Simulation summary

Crystal & Symmetry & Case & Method & Remark & Result & experimental value \\
\hline
ordered Ga$_{0.75}$Al$_{0.25}$P & Cm, monoclinic & (010) in-plane biaxial strain of -2% & r2SCAN & - & computed energy gap 1.53 eV & - \\
ordered Mg$_{0.5}$Zn$_{0.5}$O & P3m1, trigonal & (0001) plane strained biaxially by +2%, remaining dimensions unchanged & rigid-ion Morse (force field) & - & strain energy 8.865 meV atom⁻¹; avg. in-plane stress (+ = tension) 5.716 GPa & - \\
TlPbI2Br & P4/mmm & - & MACE-MPA-0 (machine-learned potential) & - & Voigt–Reuss–Hill shear modulus 5.48 GPa; VRH Young's modulus 15.01 GPa; relative energy E$_{rel}$ (reference: Pmmm structure) 1.73 meV atom⁻¹ & - \\
ordered Ba$_{0.5}$Ca$_{0.5}$NbO$_3$ & Fm-3m, cubic & - & vdW-DF-cx & - & enthalpy of formation -3.10 eV per atom & - \\
KLuS2 & R-3m & - & revPBE+D3(BJ) & - & conduction-band effective mass 0.51 m_0 & - \\
In4GaAlSb6 & P3m1 & - & PET-MAD-S 1.6 (machine-learned potential) & - & lowest zone-centre optic mode frequency (negative when imaginary) 23.07 1/cm & - \\
VTe2 & - & sheet & PBEsol & doubtful & total magnetic moment per atom 0.15 μB per atom & - \\
cubic AlN & F-43m, cubic & - & LDA & without LO-TO splitting & maximum zone-center phonon frequency (no LO-TO splitting) 668 1/cm & AlN (F-43m): highest zone-centre phonon 646 cm⁻¹ (film, infrared spectroscopic ellipsometry) \\
HfSn$_3$O$_8$ & Pmmm, orthorhombic & (010) in-plane biaxial strain of +3% & HSE06@PBE & - & computed minimum direct band gap 2.849 eV & - \\
InTe & P-6m2 & - & r2SCAN & - & computed minimum direct band gap 0.622 eV & InTe (tetragonal TlSe-type, I4/mcm): band gap 0.4 eV (77 K, scanning tunnelling spectroscopy) \\
MgNiO$_2$ & C2/m, monoclinic & (001) in-plane biaxial strain of -0.75% & r2SCAN+rVV10 & - & largest on-site spin moment 1.668 Bohr magnetons & - \\
CuInTe$_2$ & C2/m, monoclinic & - & PET-MAD-S 1.6 (machine-learned potential) & - & V/N 24.8 Å³/atom & CuInTe2 (I-42d): volume 29.33 Å³/atom (diffraction) \\
ordered In$_{0.5}$Ga$_{0.5}$S & P-6m2, hexagonal & - & PBE+D3 & - & harmonic average of the effective mass of holes over crystal directions 0.337 m_0; Voigt–Reuss–Hill shear modulus 20.33 GPa; VRH Young's modulus 51.18 GPa; elastic modulus C$_{11}$ 89.01 GPa; elastic modulus C$_{12}$ 27.03 GPa & - \\
ordered LiTa$_{0.5}$Nb$_{0.5}$O$_3$ & C2, monoclinic & - & PW91 & - & conduction-band effective mass 1.83 m_0 & - \\
Ga3AlAs4 & I-42m & +1% biaxial strain in the (100) plane & r2SCAN & - & V/N 23.0 Å³/atom & - \\
ordered W$_{0.5}$Mo$_{0.5}$Ge$_{0.5}$Si$_{1.5}$ & Amm2, orthorhombic & uniaxial strain ε = -0.75% along [001] & PBE & - & strain energy 1.049 meV atom⁻¹; uniaxial stress (tension positive) -3.303 GPa & - \\
CdBr$_2$ & - & 2D sheet, in-plane ε$_{xx}$ = ε$_{yy}$ = +0.75% & r2SCAN & - & strain energy 0.627 meV atom⁻¹; mean normal membrane stress (tension positive) 0.289 N/m & - \\
Zr$_2$Fe$_2$AsI & R3m, rhombohedral & - & PBEsol & - & computed minimum direct band gap 0.540 eV & - \\
In4PAs2Sb & P3m1 & P3m1 order with 30% unlike pairs & GFN1-xTB (tight binding) & - & V/N 29.1 Å³/atom & - \\
NbWSi$_4$ & C2/m, monoclinic & - & PBE & - & V/N 14.2 Å³/atom & - \\
TaNbS$_5$ & Amm2, orthorhombic & - & PBEsol & - & V/N 23.8 Å³/atom & - \\
Al$_3$As$_2$Sb & Pm, monoclinic & - & PBE & without LO-TO splitting & maximum zone-center phonon frequency (no LO-TO splitting) 360 1/cm & - \\
MoReS$_4$ & Pm, monoclinic & uniaxial strain ε = +0.5% along [100] & r2SCAN+D3(BJ) & - & unit-cell parameter a 5.551 Å; b 3.145 Å; c-axis lattice parameter 6.374 Å; ρ$_{calc}$ 6.395 g cm⁻³; average nearest-neighbor distance 2.382 Å; minimum first-shell coordination distance d$_{min}$ of S 2.364 Å & - \\
TiTaC2 & R-3m & on the lattice of ScTaC2 & r2SCAN & - & density of states within about 0.2 eV of the Fermi energy 0.312 states/eV per atom; Fermi-surface average of v$_F$ 6.681 10⁵ m/s & - \\